Computed values

According to GGA-PBEsol, tetragonal Cu3Si in I4/mmm has a density of states within about 0.2 eV of the Fermi level of 0.241 states/eV per atom, a mean Fermi velocity of 8.842 10⁵ m/s, a Drude plasma energy (mean over directions) of 7.122 eV, a Drude plasma energy (in the basal plane) of 7.469 eV, a Drude plasma energy (along c) of 6.374 eV and a resistivity times mean free path, ρλ (mean over directions) of 9.413 10⁻¹⁶ Ω m². According to PBEsol+U, rhombohedral MgVCl6 in R-3 (in the MgCrCl6 lattice) has a density of states within about 0.2 eV of the Fermi level of 0.483 states/eV per atom, a spin polarisation near the Fermi level of 99.99 % and a largest spin moment on one atom of 1.304 μB. At the HSE level, orthorhombic Y2Ir2In in Immm (ε_biax = +3% in the (100) plane, all other strains zero) shows a density of states within about 0.2 eV of the Fermi level of 0.467 states/eV per atom, an energy relative to the unstrained cell of 28.95 meV/atom and a mean in-plane stress, positive in tension of 6.762 GPa. According to GGA-PBEsol, body-centered cubic Mo has a density of states within about 0.2 eV of the Fermi level of 0.626 states/eV per atom, a mean Fermi velocity of 7.946 10⁵ m/s, a Drude plasma energy (mean over directions) of 8.829 eV and a resistivity times mean free path, ρλ (mean over directions) of 5.876 10⁻¹⁶ Ω m². Measurements on it find a plasma energy of 7.46 eV (Drude fit by eye to infrared optical constants). Measurements on Mo (Im-3m) find a product of resistivity and mean free path of 6.2 10⁻¹⁶ Ω m² (film, 295 K, by Fuchs' model, Fuchs-Sondheimer fit of resistivity against thickness). According to GGA-PBEsol, tetragonal Rb2BaPtO4 in I-4m2 (in the K2BaPtO4 lattice) has a density of states within about 0.2 eV of the Fermi level of 1.246 states/eV per atom. According to AM05, orthorhombic Ir2In2B in Immm has a density of states within about 0.2 eV of the Fermi level of 0.320 states/eV per atom. At the GGA-PBEsol level, ZrPd2P2 in P-3m1 shows a density of states within about 0.2 eV of the Fermi level of 0.626 states/eV per atom, a shear modulus (Hill average) of 61.34 GPa, a Young's modulus (Hill average) of 163.5 GPa, an elastic constant C11 of 236.4 GPa, an elastic constant C12 of 114.1 GPa and an elastic constant C13 of 136.2 GPa. According to r²SCAN, InBNAs in R3m has a density of states within about 0.2 eV of the Fermi level of 0.028 states/eV per atom.